Computed values

NbMoTi6 (space group P4/mmm) by r2SCAN+rVV10 => enthalpy of formation 0.08 eV per atom
Co2Cu3 (space group R-3m) by rVV10 => volume 11.7 Å³/atom
FeCoPd4Ni10 (space group C2/m), -1% uniaxial strain along [010] by EAM (force field) => strain energy Es 0.557 meV/atom, applied uniaxial stress (σ > 0 for tension) -1.441 GPa
AuBiTe (space group C2/c), +1.6% biaxial strain in the (001) plane by PBEsol => calculated minimum direct energy gap 0.437 eV
Rb2ScRuO6 (space group Fm-3m) by PBEsol => mass per unit volume 5.321 g/cm3, avg. NN distance rNN 2.103 Å, lattice parameter a 8.018 Å, mean Rb-site bond distance (CN = 12) 2.837 Å
PdTeO3 (space group P21/m), +2% biaxial strain in the (001) plane, other dimensions held by HSE12 => calculated band gap 2.73 eV
orthorhombic CaZrO3, -1.6% uniaxial strain along [010] by rigid-ion Morse (force field) => strain energy Es 3.404 meV/atom, applied uniaxial stress (σ > 0 for tension) -5.343 GPa
UIr (space group P21/c) by PBEsol => net spin moment 0.62 μB/atom [expt.: net moment = 0.25 μB/atom]
KTlO (space group C2/m), -2.4% uniaxial strain along [010] by WC => direction-averaged hole mass mh (harmonic mean) 1.503 m0, strain energy Es 2.185 meV/atom, applied uniaxial stress (σ > 0 for tension) -1.284 GPa
BaPd2Al5 (space group Immm) by r²SCAN => enthalpy of formation -0.64 eV per atom
RbNa2Ag3P2 (space group R-3m) by PET-OMAD-S (machine-learned potential) => K0 33 GPa
CaAg (space group Pm-3m) by HSE06 => K0 34 GPa
ScSiGeTaO8 (space group I-4m2), +0.8% biaxial strain in the (001) plane by r²SCAN => lattice parameter a 6.608 Å, cell length c 6.023 Å, mass per unit volume 5.740 g/cm3, avg. NN distance rNN 1.752 Å, shortest Ge nearest-neighbour distance 1.737 Å, distance from Ge to its farthest first-shell neighbor 1.737 Å
FeNi2Au (space group R-3m) by PET-OMat-S (machine-learned potential) => isotropic shear modulus μ (Hill approximation) 45.82 GPa, Young's modulus (Voigt–Reuss–Hill average) 125.6 GPa, c11 233.8 GPa, c12 138.6 GPa, c13 115.5 GPa, c33 249.4 GPa
SiGe5O12 (space group Cm), at 3 GPa by optPBE-vdW => calculated band gap 3.63 eV
In3Al2As4Sb (space group R3m) by r²SCAN => mass per unit volume 4.945 g/cm3, avg. NN distance rNN 2.581 Å, lattice parameter a 4.269 Å, cell length c 52.33 Å, mean As-site bond distance (CN = 4) 2.608 Å